Within r2SCAN+rVV10, Ba2HfSe4 [I4/mmm] is found to have a Fröhlich polaron coupling constant αe of conduction-band electrons of 1.59, a large-polaron binding energy Ep (electrons) of 35.3 meV, a Fröhlich polaron coupling constant αh of valence-band holes of 2.76, a Fröhlich polaron binding energy for holes of 61.3 meV, an average energy of the polar LO modes of 21 meV and a zero-frequency permittivity ε(0) used in polaron modelling of 34.9.
Ga4Li3 [P-4m2] was studied in anisotropic Eliashberg theory in PBEsol, where its superconducting critical temperature Tc (anisotropic Migdal–Eliashberg) equals 0.0 K.
Ca2I7In3 [Immm] was studied in r2SCAN, averaged at 300 K, where its avg. mh* equals 0.60 m₀.
BaPd5 [P6/mmm] was studied in r2SCAN meta-GGA, where its electron-phonon resistivity at 300 K equals 28 μΩ·cm.
L12 Mg3Sn was studied in r2SCAN meta-GGA, where its density equals 3.60 g cm⁻³, its E_coh equals 2.24 eV/atom and its total density of states (TDOS) at EF equals 0.338 per eV per atom.
Within r2SCAN, for the best-conducting or the mean polarisation, BNa2Pt2 [P4/mbm] is found to have a lowest plasmon energy (best-conducting or mean polarization) of 1.06 eV.
Within r2SCAN+rVV10, Ba2HfS2Se2 [I4/mmm] is found to have a net magnetization of 0.0 μB per atom.
Na2Se2 [P63/mmc] was studied in r2SCAN+rVV10, where its enthalpy of formation equals -1.0 eV/atom. When it is measured, the formation enthalpy is -193.9 kJ/mol for NaSe, or -1.005 eV/atom (reaction calorimetry in liquid ammonia).